When HfTa2NbC4 [Cm] (-1.5% biaxial strain in the (001) plane) is calculated with DFT (LDA), the theoretical band gap is 0.0 eV. We ran DFT-PBEsol on Ni6GeSi [P4/mmm] (+2% biaxial strain in the (001) plane, other dimensions held) and found that its energy relative to the unstrained structure is 12.55 meV/atom and its mean in-plane normal stress in the tension-positive convention is 9.025 GPa. When Mg4CdZnO6 [P2/m] is calculated with DFT-PBEsol, the static dielectric constant is 17. When Fe₂ZrSi₂ [I4/mmm] is calculated with rev-vdW-DF2, the electronic DOS in a window of about ±0.2 eV centered on the Fermi energy is 0.721 states/eV per atom. When Zn₂CrMnF₁₀ [P2₁/c] is calculated with DFT-r2SCAN, the theoretical band gap on the k-point mesh, which may exceed the true gap (0 if below 0.1 eV) is 0.92 eV. When WTaSe4 [P-3m1] is calculated with rVV10, the electronic DOS in a window of about ±0.4 eV centered on the Fermi energy is 0.365 states/eV per atom, the G_Hill is 27.07 GPa, the Young's modulus (Voigt–Reuss–Hill average) is 68.73 GPa, the elastic stiffness c11 is 157.4 GPa, the elastic stiffness c12 is 46.09 GPa and the elastic stiffness c13 is 11.98 GPa. When RuAl₂ [I4/mmm] ((001) biaxial strain, ε∥ = +1%, ε⊥ = 0) is calculated with optB88-vdW, the energy relative to the unstrained structure is 3.298 meV/atom and the mean in-plane normal stress in the tension-positive convention is 3.554 GPa. We ran DFT-PBE on rhombohedral BaTiO₃ and found that its unit-cell parameter a is 5.748 Å, its lattice parameter c is 7.097 Å, its density ρ is 5.720 g/cm3, its average nearest-neighbor distance is 2.058 Å, its smallest first-neighbour distance of titanium is 1.872 Å and its d_max from Ti to its first coordination shell is 1.872 Å. When it is measured, a = 5.654, c = 6.953 Å (diffraction). When BaTiO3 (P4mm) is measured, the density is 5800 kg/m³ (literature input to plate model). When ScCu2InO4 [P2/m] (-3% uniaxial strain along [100]) is calculated with DFT-PBEsol, the energy relative to the unstrained structure is 5.322 meV/atom and the uniaxial normal stress (compression negative) is -4.058 GPa. When a sheet of HfTaSe4 (+1% biaxial strain in its plane) is calculated with WC, the electronic DOS in a window of about ±0.2 eV centered on the Fermi energy is 0.385 states/eV per atom. When Ga3Al3N5Sb [P3m1] is calculated with PET-OMat-S (machine-learned potential), the enthalpy of formation is -0.7 eV/atom. When Cs₂PtCl₆ [Fm3̄m] (-0.75% [001] uniaxial strain) is calculated with DFT-PBE, the theoretical direct gap Eg,dir is 2.010 eV. In the lab, unstrained Cs2PtCl6 (Fm-3m) shows an optical gap of 2.16 eV (powder). We ran PBE+U on CaCr₂Ge₂O₈ [P3̄c1] and found that its enthalpy of formation is -2.2 eV/atom. When La₂ScAl₃O₉ [Cmmm] (at 8 GPa) is calculated with DFT-PBEsol, the theoretical band gap is 2.3 eV. When cotunnite-type SrH2 [Pnma] (-2.4% biaxial strain in the (001) plane) is calculated with RPBE, the average electron effective mass is 0.60 m_e. When TaCrN₂ [P3m1] is calculated with DFT-PBE, the unit-cell parameter a is 3.149 Å, the lattice parameter c is 5.502 Å, the density ρ is 9.168 g/cm3 and the average nearest-neighbor distance is 1.930 Å. When Ga₂TeSe [R3m] is calculated with PBE+D3(BJ), the average nearest-neighbor distance is 2.512 Å, the unit-cell parameter a is 3.938 Å, the lattice parameter c is 24.31 Å and the ⟨d⟩ from the Ga site to its 4 NNs is 2.547 Å. When InNbO₄ [Cmmm] is calculated with MACE-MPA-0 (machine-learned potential), the mean atomic volume is 13 A^3/atom. Experimentally, InNbO4 (P2/c) has a volume of 11.96 Å³/atom (diffraction). We ran PBE+D3 on GeSiC₂ [P4̄m2] (-0.75% (001) biaxial strain) and found that its directionally averaged hole effective mass (harmonic mean) is 0.423 m_e. When CoP₄ [Immm] is calculated with PBE+D3(BJ), the unit-cell parameter a is 3.254 Å, the cell length b is 4.772 Å, the lattice parameter c is 9.013 Å, the density ρ is 4.339 g/cm3 and the average nearest-neighbor distance is 2.320 Å. We ran DFT-PBE on Tl₃AsSe₃ [R3m] (at 3 GPa) and found that its mean atomic volume is 28 A^3/atom. Measurements on Tl3AsSe3 (R3m) at ambient pressure find a volume of 28.50 Å³/atom (diffraction). We ran PET-MAD-S 1.6+D3(BJ) (machine-learned potential) on Bi2Sb2SeTe5 [Cm] and found that its mean atomic volume is 33 A^3/atom. We ran DFT-PBEsol on PbSc₂B₂O₇ [R32] and found that its mean atomic volume is 17 A^3/atom. We ran GFN1-xTB (tight binding) on ZrTi₃O₈ [C2/m] (at 3 GPa) and found that its mean atomic volume is 10 A^3/atom. We ran DFT-PBEsol on Ag3Au3Sn2 [P-6m2] and found that its enthalpy of formation is -0.1 eV/atom. We ran GFN1-xTB (tight binding) on NbW₃Se₈ [P6̄m2] and found that its elastic stiffness c33 is 88.58 GPa and its elastic stiffness c44 is 9.57 GPa. We ran PBE+D3(BJ) on GaS [R3m] and found that its average electron effective mass is 0.43 m_e. We ran DFT-PBEsol on TaNbB₂ [Cc] and found that its enthalpy of formation is -0.9 eV/atom. When Hf₂SSe₃ [P3m1] is calculated with DFT (LDA) (remark: doubtful: the gap is so narrow that the bands may be inverted), the directionally averaged hole effective mass (harmonic mean) is 0.232 m_e. When SiO₂ [I4₁/amd] is calculated with DFT-PBEsol, the density ρ is 3.849 g/cm3, the average nearest-neighbor distance is 1.763 Å, the unit-cell parameter a is 3.503 Å, the lattice parameter c is 8.449 Å and the smallest separation between any silicon atom and another atom is 1.763 Å. As measured, SiO2 (α-tridymite) has a density of 2.27 g/cm³ (298 K). We ran DFT-PBE on Pb₂SrCl₆ [I4/mmm] (remark: without LO-TO splitting) and found that its maximum zone-center phonon frequency (no LO-TO splitting) is 250 1/cm. We ran PET-OMAD-S (machine-learned potential) on CdTe [Fm3̄m] (keeping the SnTe lattice) and found that its bulk modulus B is 31 GPa. Measurements on CdTe (6-coordinate, Fm-3m) find a bulk modulus of 68.7 GPa (high-pressure phase).